First-principles data

* AuCu$_{4}$In$_{3}$ in Pmm2: HISS+SOC theoretical band gap 0.0 eV
* CsNa2RhCl6 in R-3, #148, on the lattice of CsAg2RhCl6: DD-RSH-CAM theoretical band gap 6.8 eV
* Ga$_{7}$P$_{5}$As$_{2}$ in R3m: GW (G0W0@r2SCAN) theoretical band gap 1.9 eV
* HfSnO4 in Cmmm: GW (G0W0@HSE06) theoretical band gap 4.7 eV
* InSc in P4/mmm: SCAN theoretical band gap 0.0 eV
* Pb$_{3}$SiGe$_{4}$ in Amm2: AM05 theoretical band gap 0.0 eV
* ordered BaZr$_{0.5}$Ti$_{0.5}$O$_{3}$ in Fm$\bar{3}$m, uniaxial [111] strain of -0.75%: HSE theoretical band gap 3.8 eV [experiment: unstrained BaZr0.5Ti0.5O3 (alloy, Pm-3m): band gap = 3.3 eV (diffuse reflectance)]
* SnSi5 in Imm2: PBE0-1/3 theoretical band gap 1.9 eV
* Li$_{2}$CdSnS$_{4}$ in I$\bar{4}$2m, (001)-plane biaxial strain: +3%: HSE theoretical band gap 2.7 eV [experiment: unstrained Li2CdSnS4 (orthorhombic, Pmn21): band gap = 3.26 eV]
* CoB in Pnma, (010)-plane biaxial strain: -3%: GGA-PBEsol theoretical band gap 0.0 eV [experiment: unstrained CoB (Pnma): band gap = 0 eV (a metal, no gap)]
* Ag$_{2}$HgSnS$_{2}$Se$_{2}$ in Fmm2, (001)-plane biaxial strain: -2.4%: rVV10 theoretical band gap 0.0 eV
* ZnAl2Se4 in P-42m, +1.5% uniaxial strain along [110]: GGA-PBEsol theoretical band gap 2.0 eV [experiment: ZnAl2Se4 (I-4): band gap = 3.52 eV (at 13 K, by optical spectroscopy, on a single crystal)]
* TiSi3C4 in P3m1: TASK theoretical band gap 1.5 eV
* Ba$_{2}$TaMnO$_{6}$ in Fm$\bar{3}$m: r2SCAN+rVV10 (remark: not the ground state) theoretical band gap 0.0 eV
* SrZnOTe in P6$_{3}$mc, (10$\bar{1}$0) in-plane biaxial strain of +1.5%, no out-of-plane cell relaxation: GGA-PBEsol theoretical band gap 1.7 eV
* Cu$_{2}$ZnSiSeSTe$_{2}$ in Cm: DFT-LDA (remark: doubtful: the gap is so narrow that the bands may be crossed or inverted) theoretical band gap 0.1 eV
* ordered Cs$_{1.5}$Rb$_{1.5}$AuBr$_{2}$ in C2/m: GGA-PBEsol theoretical band gap 3.2 eV
* Ca$_{2}$NF in R$\bar{3}$m: GLLB-SC theoretical band gap 4.6 eV
* KYSeS in C2/m: TM theoretical band gap 2.2 eV
* ordered CdS$_{0.25}$Se$_{0.5}$Te$_{0.25}$ in P2/m: HISS theoretical band gap 0.0 eV
* CaSnF$_{6}$ in P312, pressure: 16 GPa: HSE theoretical band gap 8.2 eV
* In$_{2}$B$_{6}$N$_{5}$P$_{3}$ in P3m1: GFN1-xTB (tight binding) theoretical band gap 0.0 eV
* ZrSn3S3Se5 in P3m1: HSE03 theoretical band gap 1.0 eV
* Mg3Hf2TiIr3Al3 in Imm2, +1.5% biaxial strain in the (001) plane, other dimensions held: HSE theoretical band gap 1.4 eV